Computed values

DFT (r2SCAN) predicts that Al₂O₆SrTi (space group I4̄2m) has a calculated band gap Eg of 1.73 eV.

GLLB-SC gives CaPbZr2O6 (space group P4/mmm) a calculated minimum direct band gap of 5.828 eV.

DFT-PBE predicts that AgAuS (space group Cmcm) (remark: doubtful: it relaxed to a cell whose proportions differ from the given one's by over 8%) has a volume per atom of 23.4 Å³/atom.

DFT-PBEsol predicts that double perovskite GaO₆Sr₂Ta (space group Fm3̄m) (+2% isotropic strain within the (110) plane) has an E(ε) − E(0) of 9.546 meV atom⁻¹ and an average in-plane stress (σxx + σyy)/2 (tensile > 0) of 6.282 GPa.

GFN1-xTB (tight binding) gives hexagonal close-packed Ti (remark: without LO-TO splitting) a highest optical phonon frequency at Γ of 305 cm-1.

DFT-PBEsol predicts that Al₂BGaInN₅ (space group R3m) has a volume per atom of 10.7 Å³/atom.

DFT-PBE gives AlInNa₂O₁₂Si₄ (space group C2) (-1.2% isotropic strain within the (001) plane) a longest Si bond length in the first coordination shell of 1.675 angstrom and a relative change in the (001) interplanar spacing of 0.575 %.

PET-OMAD-S+D3(BJ) (machine-learned potential) predicts that BiCs₃ (space group Fm3̄m) (at 2 gigapascals) has a volume per atom of 38.9 Å³/atom.

DFT-PBE predicts that Nb₃O₉Pb₂Sn (space group P3̄m1) has a volume per atom of 13.6 Å³/atom.

DFT (LDA) gives half-Heusler PtSbSc a volume per atom of 20.6 Å³/atom.

GW (G₀W₀@PBE) predicts that TeZn (-4.5% axial strain in the [110] direction) has a calculated minimum direct band gap of 1.791 eV. When unstrained TeZn (F-43m) is measured, the band gap is 2.26 eV.

DFT (LDA) gives LiCo2Sn (space group Fm-3m) a Fermi-surface average of vF of 3.060 10⁵ m/s.

hybrid DFT (HSE06) gives CrO₃ (space group Ama2) a calculated minimum direct band gap of 3.445 eV. Experimentally, it has an optical gap of 2.0 eV.

DFT-PBEsol predicts that La₄Se₃ (space group R3̄m) has a volume per atom of 30.0 Å³/atom.

DFT-PBEsol gives C₄K₄PdPt (space group P3̄m1) a calculated density of 3.585 g/cm^3, a ⟨dNN⟩ of 2.098 angstrom, a length of lattice vector a of 5.096 angstrom, a unit-cell parameter c of 10.42 angstrom and a mean distance between the potassium site and the 9 closest atoms of 3.238 angstrom.

DFT (LDA) gives trigonal Se (+6.75% [11̄00]/[0001] shear strain) (remark: doubtful: the gap is so narrow that the bands may be inverted) a mh* (harmonic average over directions) of 0.168 m0. Measurements on unstrained Se (trigonal, P3121) find a hole mass of 1.4 m_e (density-of-states).